Calculated properties

crystal  symmetry  case  lab value  functional  remark  result
intermetallic Fe<sub>2</sub>Co  R32  neutral Fe-on-Co antisite, 24-atom cell, Fe-rich  -  GGA-PBE  doubtful: it includes the strain energy of another functional's geometry  E<sub>form</sub> 0.35 eV
Mg<sub>4</sub>IBr<sub>7</sub>  -  nanosheet  -  DFT-LDA  -  CBM depth below vacuum 2.65 eV
Ti<sub>2</sub>SnCN<sub>2</sub>  P3m1  neutral Sn-on-Ti antisite (next to 6 N), 24-atom cell, from the pure elements  -  PW91  doubtful: it includes the strain energy of another functional's geometry  E<sub>form</sub> 6.95 eV
intermetallic Li<sub>3</sub>Ag<sub>3</sub>Sn<sub>2</sub>  Pmm2  -  -  GGA-PBE  -  a-axis length 4.716 Å; lattice constant b 6.090 Å; cell length c 5.132 Å; crystallographic density D<sub>x</sub> 6.555 g/cm3; mean nearest-neighbor separation 2.909 Å; average distance from Li to its 12 nearest neighbors 2.964 Å
chromium orthoniobate  I4<sub>1</sub>md  -  -  PBE+rVV10L+U  -  magnetic moment 0.50 μB per atom
intermetallic TiWAl<sub>6</sub>  C2/m  Cd-for-Al substitution (next to 8 Al, 2 Ti and 2 W), 1 in 18  -  GGA-PBEsol  -  DOS within ~0.4 eV of E<sub>F</sub> 0.302 states/eV per atom
zinc-blende CdS  F-43m  (110) surface, 10.3 Å film  CdS (P63mc): electron affinity 4.5 eV (n-type)  SCAN  -  CBM depth below vacuum 4.31 eV
Al<sub>2</sub>SSe  P-6m2  -  -  DFT-LDA  -  volume per atom 22.4 Å³/atom
niobium tungsten silicide NbW<sub>2</sub>Si<sub>6</sub>  Fmmm  (001) slab, 6.8 Å film  -  GGA-PBE  doubtful: it includes the strain energy of another functional's geometry  E<sub>surf</sub> 2.30 J/m²
elemental phosphorus  -  Si substitutional in a sheet, 1 in 32  -  HSE  -  theoretical largest energy gap near the Fermi level 1.569 eV; theoretical E<sub>LUMO</sub> − E<sub>HOMO</sub> 1.569 eV; cell spin magnetic moment 1 μ_B; maximum spin magnetic moment on a single atom 0.218 μ_B
orthorhombic molybdenum digermanide  -  (001) slab, 17.1 Å film  -  GGA-PBEsol  -  mean nearest-neighbor separation 2.573 Å; slab thickness between the outermost nuclei 15.48 Å; closest atom–atom distance 2.518 Å
pyrite-type ZnSe2  Pa-3  neutral Zn vacancy, 24-atom cell  -  vdW-DF  -  theoretical largest energy gap near the Fermi level 0.780 eV; theoretical E<sub>LUMO</sub> − E<sub>HOMO</sub> 0.000 eV
PbSnSTe  Cm  -  -  SevenNet-0 (machine-learned potential)  -  Γ-point frequency of the computational cell's topmost phonon branch 154.3 1/cm
iron nickel boride FeNiB<sub>2</sub>  Amm2  (010) slab, 5.7 Å film  -  RPBE  -  magnetic moment 0.33 μB per atom
Sc<sub>2</sub>Se<sub>2</sub>Te  I-4m2  (100) slab, 4.1 Å film  -  GGA-PBEsol  -  E<sub>surf</sub> 0.44 J/m²
intermetallic MnZn  Pm-3m  (110) slab, 8.3 Å film  -  GGA-PBEsol  -  magnetic moment 1.57 μB per atom
niobium(IV) sulfide  P6<sub>3</sub>/mmc  -  -  DFT-LDA  doubtful  DOS within ~0.4 eV of E<sub>F</sub> 0.677 states/eV per atom
GaAlNP  P3m1  (11-20) slab, 5.3 Å film  -  PBEsol+D3  -  VBM depth below vacuum 5.44 eV
vanadium cobalt silicide VCoSi  F-43m  Fe-for-Co substitution, 1 in 16  -  GGA-PBE  -  substitution energy E<sub>sub</sub> 0.82 eV
zirconium titanium nitride ZrTi<sub>2</sub>N<sub>3</sub>  P-3m1  neutral H in an interstitial position, 24-atom cell, from the pure elements  -  GGA-PBE  -  E<sub>form</sub> 1.80 eV
rock-salt ZrN  Fm-3m  neutral N interstitial, 32-atom cell, Zr-rich  -  GGA-PBEsol  -  E<sub>form</sub> 6.95 eV
Al3As2P  Cmc21  -  -  PBE+D3  -  volume per atom 22.6 Å³/atom
TiAs  P63/mmc  (11-20) surface, 3.6 Å film  -  GGA-PBE  -  DOS within ~0.4 eV of E<sub>F</sub> 0.671 states/eV per atom
Ba3SrF4Cl4  I4mm  -  -  GGA-PBE  -  hole effective mass (harmonic mean over directions) 1.850 m_e; G<sub>H</sub> 17.67 GPa; E<sub>VRH</sub> 46.37 GPa; Γ-point frequency of the computational cell's topmost phonon branch 287.0 1/cm; excess enthalpy over a mechanical mixture of P4/nmm BaFCl and P4/nmm SrFCl 8.018 meV/atom; ν<sub>H</sub> 0.312
intermetallic AgCu<sub>2</sub>Sn  Pmn2<sub>1</sub>  -  -  GGA-PBEsol  -  enthalpy of formation 0.03 eV/atom
Se<sub>3</sub>S  Im-3m  -  -  r2SCAN+D4  -  DOS within ~0.4 eV of E<sub>F</sub> 0.477 states/eV per atom; G<sub>H</sub> 11.39 GPa; E<sub>VRH</sub> 32.69 GPa; ν<sub>H</sub> 0.435
polar orthorhombic hafnium(IV) oxide  Pca2<sub>1</sub>  (100) slab, 10.4 Å film  bulk HfO2 (monoclinic, P21/c): smallest direct gap 5.61 eV (powder, 300 K, diffuse reflectance)  HSEsol  doubtful: the cells may differ in a second way, such as a distortion that only some of them made, so their differences needn't come from the stated change  theoretical min. direct gap 5.620 eV
platinum nickel iridium silicide Pt<sub>6</sub>NiIrSi<sub>8</sub>  Cm  -  -  revTPSS  doubtful: it includes the strain energy of another functional's geometry  enthalpy of formation -0.70 eV/atom
CoNiGeSi  P2<sub>1</sub>  (001) slab, 4.6 Å film  -  GGA-PBEsol  -  WF 4.62 eV
intermetallic SrMg<sub>4</sub>Ti  P-6m2  neutral Mg-on-Ti antisite, 36-atom cell  -  DFT-LDA  -  mean outward relaxation of the nearest neighbours around the defect 0.230 Å; largest displacement of a host atom 0.230 Å
niobium molybdenum sulfide NbMoS<sub>4</sub>  C2/m  nanosheet, 1 layer  -  PBE+D3(BJ)  -  WF 6.02 eV
Bi<sub>2</sub>Te<sub>2</sub>Se  R-3m  neutral Te vacancy, 35-atom cell  Bi2Te2Se (R-3m): band gap 0.3 eV (n-type)  HSE  -  theoretical largest energy gap near the Fermi level 0.744 eV; theoretical E<sub>LUMO</sub> − E<sub>HOMO</sub> 0.744 eV